Simulation summary

## BiCs₂O₆Re in R3m, No. 160
DFT (r2SCAN) results
formation energy: -1.69 eV/atom

## MoTi₂ in P3̄m1, No. 164
linear response in PBEsol results
electron-phonon coupling λ: 0.88

## IrSnZr in P6̄2m, No. 189
DFT (r2SCAN) results
formation energy: -0.81 eV/atom

## SbSn in P3̄m1, No. 164
r2SCAN+rVV10 results
width of the hyperbolic range of photon energy: 0.00 eV
chroma C*: 0.00
lightness L*: 95
redness a*: 0.00
yellowness b*: 0.00
least plasma energy over polarisations: 5.33 eV

## Cs3VO4 in I-43m
r2SCAN+rVV10 results
density: 4.55 g/cm³
energy above competing phases: 105 meV/atom
cohesive energy: 4.64 eV/atom

## La4Sn3 in I-43d
a learned potential, at 300 K with vibrations, on a structure that the potential relaxed and DFT didn't results
volume at 300 K with vibrations by a learned potential: 33.08 Å³ per atom

## Au₄Pt in I4/m, No. 87
DFT (r2SCAN) results
volume: 17.0 Å³/atom

## F₁₀H₄K₃Rh in P1, No. 1
hybrid DFT (HSE06) results
theoretical band gap: 4.68 eV

## B₂C₄Li₃ in P6̄m2, No. 187
DFT (r2SCAN) results
formation energy: -0.23 eV/atom

## BTaTi in Cmcm, No. 63
DFT (r2SCAN) results
formation energy: -0.54 eV/atom

## SrMg8Pt in P4/m
DFT (r2SCAN) results
formation energy: -0.14 eV/atom

## AsBa₂Cl in C2/c, No. 15
r2SCAN+rVV10 results
magnetic moment: 0.00 μB/atom

## Na2CdSnO4 in P2/m
DD-RSH-CAM with spin-orbit coupling results
theoretical band gap: 4.39 eV

## AgCl₅Li₄ in R3̄m, No. 166
r2SCAN+rVV10 results
density-of-states mass of the electrons: 0.98 mₑ
electron mass in the lightest direction: 0.61 mₑ
electron mass in the heaviest direction: 6.56 mₑ
electrons' distance to the next band at their edge: 2.47 eV
density-of-states mass of the holes: 9.00 mₑ
hole mass in the lightest direction: 4.07 mₑ

## LaBrCl in P4/nmm
r2SCAN+rVV10 results
density: 5.25 g/cm³
energy above competing phases: 39 meV/atom
cohesive energy: 4.63 eV/atom
states at Fermi level: 0.31 per eV per atom

## Cu4HfS4 in I-42m
r2SCAN+rVV10 results
static dielectric constant: 9.1

## GeLi₂ in P6/mmm, No. 191
DFT (r2SCAN) results
magnetic moment: 0.00 μB/atom

## K₂O₆OsZn in Fm3̄m, No. 225
hybrid DFT (HSE06) results
theoretical band gap: 2.13 eV

## WNiP2 in P63/mmc
DFT (r2SCAN) results
magnetic moment: 0.00 μB/atom

## Br₂Ca₂S in R3̄m, No. 166
r2SCAN+rVV10 results
magnetic moment: 0.00 μB/atom

## ClFRb in I4/mmm, No. 139
r2SCAN+rVV10 results
density: 3.23 g/cm³
energy above competing phases: -24 meV/atom
cohesive energy: 3.07 eV/atom

## CdI₂S₃Sb₂ in C2/m, No. 12
r2SCAN+rVV10 results
density-of-states mass of the electrons: 1.17 mₑ
electron mass in the lightest direction: 0.16 mₑ
electron mass in the heaviest direction: 4.33 mₑ
electrons' distance to the next band at their edge: 0.45 eV
density-of-states mass of the holes: 2.00 mₑ
hole mass in the lightest direction: 0.30 mₑ

## AgWO2I2 in I-4m2
r2SCAN+rVV10 results
remark: the magnetic order is undecided
magnetic moment: 0.00 μB/atom

## BeGeLa in P6̄m2, No. 187
DFT (r2SCAN) results
magnetic moment: 0.25 μB/atom

## AgBa₂F₂P in P6₃/mmc, No. 194
BEEF-vdW results
volume: 24.1 Å³/atom

## MgHgZn in P63/mmc
DFT (r2SCAN) results
density: 8.50 g/cm³
cohesive energy: 1.33 eV/atom
states at Fermi level: 0.257 per eV per atom

## brannerite-type MgO₆V₂
r2SCAN+rVV10 results
remark: without LO-TO splitting
highest zone-center phonon: 948 cm-1
lab value: highest zone-centre phonon = 922 cm⁻¹ (monoclinic brannerite-type, powder, 300 K, Raman)

## H₅NiTa₄ in Imm2, No. 44
DFT (r2SCAN) results
magnetic moment: 0.00 μB/atom

## hexagonal Br₃La in P6₃/m, No. 176
DD-r2SCANH with spin-orbit coupling results
theoretical band gap: 5.38 eV
lab value: optical gap = 5.4 eV (10 K, synchrotron luminescence excitation spectra)

## AsTeY₂ in P6₃/mmc, No. 194
DFT (r2SCAN) results
magnetic moment: 0.00 μB/atom

## RbZn2Cl5 in P31m
DFT (r2SCAN) results
volume: 27.5 Å³/atom

## CaGe₂MnPt in P4/nmm, No. 129
DFT (r2SCAN) results
volume: 19.1 Å³/atom